DFT results

When unstrained FeSi2 (β, Cmce) is measured, the band gap is 0.86 eV (quasidirect). We ran DSH on β-FeSi₂ (-1% biaxial strain in the (010) plane) and found that its theoretical band gap is 1.5 eV. When tetragonal Br2 Cl4 K2 S1 (I4/mmm) is calculated with DD-RSH-CAM, the theoretical smallest direct gap is 3.848 eV. We ran HSE06 on rhombohedral Pd1 Ru6 (R3̄m) and found that its formation energy is 0.2 eV per atom. When hexagonal La1 Rh1 Zn1 (P6̄2m) is calculated with r2SCAN, the volume is 21 Å³ per atom. When monoclinic Nb1 S4 Se2 Sn2 (C2/m) (-1.5% biaxial strain in the (001) plane) is calculated with rVV10, the volume is 24 Å³ per atom. When unstrained NaF (Fm-3m) is measured, the band gap is 11.5 eV (approximate). We ran GW (G₀W₀@LDA) on rock-salt NaF (-0.8% biaxial strain in the (001) plane) and found that its theoretical band gap is 11.2 eV. When dimorphite (As₄S₃) (at 0.5 GPa) is calculated with N12, the hole mass (harmonic mean over directions) is 1.669 m_e. We ran r2SCAN on tetragonal Ag4 Cu1 Pd5 (P4/mmm) and found that its volume is 16 Å³ per atom. We ran SevenNet-0 (machine-learned potential) on cubic Co1 Sn1 (Pm3̄m) and found that its bulk modulus is 134 GPa. We ran MS0 on orthorhombic Cd5 Ga1 Mn2 (Pbam) (remark: doubtful: it includes the strain energy of another functional's geometry) and found that its formation energy is 0.1 eV per atom. As measured, YTaN2O (alloy, Pnma) has a band gap of 2.1 eV (diffuse reflectance). We ran r2SCAN on YTaN2O (P4mm) and found that its theoretical smallest direct gap is 1.792 eV. When triclinic CH₃F₂NOS (P1̄) (-2% biaxial strain in the (100) plane) is calculated with r2SCAN+D3(BJ), the energy relative to the unstrained cell is 0.529 meV/atom and the mean in-plane stress, positive in tension is -0.366 GPa. We ran MACE-MPA-0 (machine-learned potential) on orthorhombic Co1 Fe5 Pd3 Pt1 (Pmm2) and found that its volume is 14 Å³ per atom. We ran r2SCAN+rVV10 on Yb3PbC (Pm-3m) and found that its formation energy is -0.3 eV per atom. We ran vdW-DF2 on rhombohedral Hf5 N3 Tl2 (R3̄m) and found that its formation energy is -0.9 eV per atom. We ran r2SCAN on PbSn2HgTe4 (Cmmm) and found that its density of states within about 0.2 eV of the Fermi level is 0.205 states/eV per atom.